{"formula": "AlGaP₂ (aluminum gallium phosphide)", "sg": "P4̄m2, no. 115", "xc": "MS2", "cell volume per atom [A^3/atom]": 21}
{"formula": "gamma-SnCu₃", "xc": "PET-OMAD-S (machine-learned potential)", "cell volume per atom [A^3/atom]": 14, "experiment": "SnCu3 (Cmcm): volume = 14.29 Å³/atom (293 K, diffraction)"}
{"formula": "hcp Mg", "sg": "P6₃/mmc, no. 194", "case": "under 6 GPa", "xc": "r2SCAN", "cell volume per atom [A^3/atom]": 20, "experiment": "Mg (P63/mmc) at ambient pressure: volume = 23.24 Å³/atom (diffraction)"}
{"formula": "CdPbSe₂ (cadmium lead selenide)", "sg": "P4̄m2, no. 115", "xc": "r2SCAN", "cell volume per atom [A^3/atom]": 34}
{"formula": "tetragonal InTlSe₂", "sg": "I4/mcm, no. 140", "xc": "r2SCAN", "cell volume per atom [A^3/atom]": 29, "experiment": "volume = 27.77 Å³/atom (diffraction)"}
{"formula": "TiO (titanium oxide)", "sg": "P6₃/mmc, no. 194", "xc": "PET-OMAD-S (machine-learned potential)", "cell volume per atom [A^3/atom]": 9, "experiment": "TiO (Fm-3m): volume = 9.11 Å³/atom (diffraction)"}
{"formula": "Si2CSn", "sg": "Fmm2", "case": "-1% uniaxial strain along [001]", "xc": "PET-OMat-S (machine-learned potential)", "cell volume per atom [A^3/atom]": 19}
{"formula": "wurtzite ZnO", "case": "under biaxial strain of -0.5% in the (0001) plane", "xc": "Tersoff (force field)", "cell volume per atom [A^3/atom]": 12, "experiment": "unstrained ZnO (P63mc): volume = 11.90 Å³/atom (293 K, diffraction)"}
{"formula": "γ-TiCu", "sg": "P4/nmm", "xc": "PBEsol", "cell volume per atom [A^3/atom]": 14, "experiment": "volume = 14.22 Å³/atom (diffraction)"}
{"formula": "zinc blende CdTe", "sg": "F4̄3m, no. 216", "case": "under biaxial strain of +1% in the (001) plane", "xc": "PBE", "cell volume per atom [A^3/atom]": 36, "experiment": "unstrained CdTe (F-43m): volume = 34.01 Å³/atom (diffraction)"}
{"formula": "rock salt ZrN", "sg": "Fm3̄m, no. 225", "case": "under biaxial strain of -3% in the (001) plane", "xc": "CHGNet 0.3.0 (machine-learned potential)", "cell volume per atom [A^3/atom]": 12, "experiment": "unstrained ZrN (Fm-3m): volume = 11.99 Å³/atom (diffraction)"}
{"formula": "ScAgSe₂ (scandium silver selenide)", "sg": "P3̄m1, no. 164", "case": "under biaxial strain of -0.75% in the (0001) plane", "xc": "PBEsol", "cell volume per atom [A^3/atom]": 21}
{"formula": "wurtzite BP", "case": "uniaxial strain ε = +1% along [0001]", "xc": "GFN1-xTB (tight binding)", "cell volume per atom [A^3/atom]": 12, "experiment": "unstrained BP (F-43m): volume = 11.77 Å³/atom (diffraction)"}
{"formula": "zinc blende ZnS", "sg": "F4̄3m, no. 216", "case": "under biaxial strain of +1.2% in the (001) plane", "xc": "Stillinger-Weber (force field)", "cell volume per atom [A^3/atom]": 20, "experiment": "unstrained ZnS (F-43m): volume = 19.78 Å³/atom (diffraction)"}
{"formula": "SnGeO₄", "sg": "I4̄m2, no. 119", "case": "under biaxial strain of -1.5% in the (100) plane", "xc": "rigid-ion Morse (force field)", "cell volume per atom [A^3/atom]": 11}
{"formula": "intermetallic ScAu₂", "sg": "I4/mmm, no. 139", "xc": "PET-OMAD-S (machine-learned potential)", "cell volume per atom [A^3/atom]": 18}
{"formula": "cubic CdS", "sg": "F4̄3m, no. 216", "xc": "Stillinger-Weber (force field)", "cell volume per atom [A^3/atom]": 25, "experiment": "volume = 24.81 Å³/atom (diffraction)"}
{"formula": "SnSi₇ (tin silicide)", "sg": "P4̄3m, no. 215", "xc": "GFN1-xTB (tight binding)", "cell volume per atom [A^3/atom]": 23}
{"formula": "ScInN₂ (scandium indium nitride)", "sg": "P4/mmm, no. 123", "case": "m/n superlattice, m = 1, n = 1", "xc": "LDA", "cell volume per atom [A^3/atom]": 12}
{"formula": "intermetallic TaV", "sg": "Pm3̄m, no. 221", "xc": "r2SCAN", "cell volume per atom [A^3/atom]": 16}
{"formula": "body-centered cubic Na", "xc": "r2SCAN", "cell volume per atom [A^3/atom]": 38, "experiment": "volume = 37.71 Å³/atom (5 K, diffraction)"}
{"formula": "3C-SiC", "sg": "F4̄3m, no. 216", "case": "under biaxial strain of +2% in the (110) plane", "xc": "MEAM (force field)", "cell volume per atom [A^3/atom]": 11, "experiment": "unstrained SiC (F-43m): volume = 10.35 Å³/atom (diffraction)"}
{"formula": "SrGaSnH", "sg": "P3m1", "xc": "r2SCAN", "cell volume per atom [A^3/atom]": 22, "experiment": "volume = 22.59 Å³/atom (diffraction)"}
{"formula": "CsCl-type OsZr", "xc": "PET-MAD-S 1.6 (machine-learned potential)", "cell volume per atom [A^3/atom]": 18, "experiment": "volume = 17.37 Å³/atom (diffraction)"}